With DFT-PBEsol, we obtain for trigonal Tl2TiF6 (P-3m1) a formation energy per atom of -2.7 eV/atom.

Calculations on the neutral point defect O(i) in rhombohedral tetraindium tritelluride (R-3m) (28-atom cell, In-rich) with DFT-PBEsol (remark: doubtful) yield a defect formation enthalpy ΔHf of -1.9 eV.

With DFT (LDA), we obtain for trigonal PdNiAl3 (P3m1) a formation energy per atom of -0.7 eV/atom.

Calculations on orthorhombic Ti4PtAl7 (Pmmm) with DFT-r2SCAN yield a density of electronic states g(E) within roughly 0.4 eV on either side of the Fermi level of 0.515 states/eV per atom.

With DFT-PBE, we obtain for monoclinic CsInTe3 (P2_1/c) a calculated minimum direct band gap of 1.121 eV.

Calculations on the (0001) surface of 4H-Ag (P63/mmc) (4.7 Å film) with DFT-r2SCAN yield an E_surf of 0.9 J m-2. Experiment gives Ag (Fm-3m) a mean surface energy of 1.14 J/m².

With DFT-PBE, we obtain for Li3PSe4 (I-42m) a conduction-band effective mass of 1.06 m_0.

Calculations on orthorhombic PtSi (Pnma) with DFT-PBEsol yield a cell volume per atom of 15 Å^3/atom. Experimentally, PtSi (Pnma) has a volume of 14.79 Å³/atom (diffraction).

Calculations on the (010) surface of InSb (Pmmn) (17.5 Å film) with PW91 (remark: doubtful: it includes the strain energy of another functional's geometry) yield an E_surf of 0.3 J m-2.

With DFT-r2SCAN, we obtain for the (010) surface of W5Mo (Cmmm) (6.7 Å film) an E_surf of 3.5 J m-2.

Calculations on the neutral point defect V(O) (site 5 of 8) in monoclinic HfTi3O8 (Pm) (24-atom cell) with DFT-PBEsol yield an average nearest-neighbor outward relaxation at the defect site of -0.041 Å and a largest atomic shift in the host crystal of 0.335 Å.

With DFT-HSE06, we obtain for trigonal Mg3S2Se (P3m1) a calculated largest energy gap near the Fermi level of 3.788 eV and a calculated energy gap between occupied and unoccupied states of 3.788 eV.

With DFT-PBE, we obtain for the (110) surface of CrFeCoSi (F-43m) (8.0 Å film) (remark: doubtful) a mean nearest-neighbour distance of 2.392 Å, a distance between the top and bottom atomic planes of the slab of 6.192 Å and a shortest interatomic distance of 2.358 Å.

Calculations on Cs2Pd2PtS4 (Fmmm) with DFT (LDA) (remark: doubtful: it includes the strain energy of another functional's geometry) yield a formation energy per atom of -0.9 eV/atom.

Calculations on AgGaNBr (R3m) with PBE+D3 yield a cell volume per atom of 18 Å^3/atom.

With DFT (LDA), we obtain for cubic Sc3Al (111) (Pm-3m) (5.1 Å film) a vacuum work function of 3.9 eV.

With DFT-PBEsol, we obtain for the neutral point defect V(B) (site 1 of 3) in hP12-tungsten diboride (P6_3/mmc) (48-atom cell) an average nearest-neighbor outward relaxation at the defect site of 0.000 Å and a largest atomic shift in the host crystal of 0.064 Å.

With PBEsol+D3(BJ), we obtain for a freestanding sheet of monoclinic InAlS3 (Cm) (1 layer) (remark: doubtful) an electron affinity (EA) of 5.2 eV.

With PW91, we obtain for rhombohedral Pd4SiGe3 (R3) a calculated bandgap of 0.0 eV.

Calculations on a (110)-cut slab of disilicon dinitride oxide (about 9 Å thick, with As for the outermost N) with HSE06@PBE yield an electron affinity (EA) of 4.4 eV.

With DFT-PBEsol, we obtain for orthorhombic K4Ag2SbAs (Amm2) a reciprocal of the direction-averaged inverse hole effective mass of 1.418 m_0.

With vdW-DF, we obtain for a (11-20)-cut slab of ZnSiCS (about 8 Å thick (on the ordered crystal's own axes)) an ionization potential of 4.5 eV.

Calculations on trigonal CaCdZnSb2 (11-20) (P3m1) (9.1 Å film) with DFT-PBEsol yield an E_surf of 0.5 J m-2.

Calculations on tetragonal SrZrIn6 (P4/mmm) with rVV10 yield a formation energy per atom of -0.2 eV/atom.

Calculations on tetragonal Mn2FeNi (P4/mmm) with MACE-MPA-0 (machine-learned potential) yield an elastic constant C44 of 128.9 GPa, an isotropic Poisson ratio (VRH) of 0.293, a longitudinal sound velocity vl (polycrystalline) of 5.391 km s⁻¹, a vt (polycrystal) of 2.916 km s⁻¹ and a Debye characteristic temperature from elastic data of 422.3 K.

Calculations on Si substituting for P (site 1 of 2) in AgMnPO4 (P-1) (1 in 4) with DFT-r2SCAN yield a lattice parameter along the a axis of 5.679 Å, a b-axis lattice constant of 6.590 Å, a unit-cell edge length c of 9.621 Å, an average distance from the dopant site to its 4 nearest neighbors of 1.641 Å and a change in cell volume per atom of -1.809 %.

With DFT-PBE, we obtain for a freestanding sheet of orthorhombic SnGeSSe (Pmc2_1) (3 layers) a conduction-band effective mass of 0.41 m_0.

Calculations on orthorhombic GeSnO4 (100) (Cmmm) (13.1 Å film) with revTPSS (remark: doubtful: it includes the strain energy of another functional's geometry) yield an E_surf of 1.1 J m-2.

Calculations on monoclinic MoRuNi (001) (C2/m) (6.0 Å film) with DFT-r2SCAN yield a vacuum work function of 4.9 eV.

Calculations on orthorhombic NbVP2 (010) (Imm2) (6.6 Å film) with DFT-PBE yield a vacuum work function of 4.3 eV.

With DFT-PBEsol, we obtain for the point defect Nb(Ta) in monoclinic tantalum diarsenide (C2/m) (25% Nb) a lattice parameter along the a axis of 9.340 Å, a b-axis lattice constant of 3.373 Å, a unit-cell edge length c of 7.756 Å, an average distance from the dopant site to its 11 nearest neighbors of 2.839 Å and a change in cell volume per atom of 0.023 %.

With MACE-MPA-0 (machine-learned potential), we obtain for rhombohedral RuRh (11-20) (R-3m) (8.1 Å film) an E_surf of 2.7 J m-2.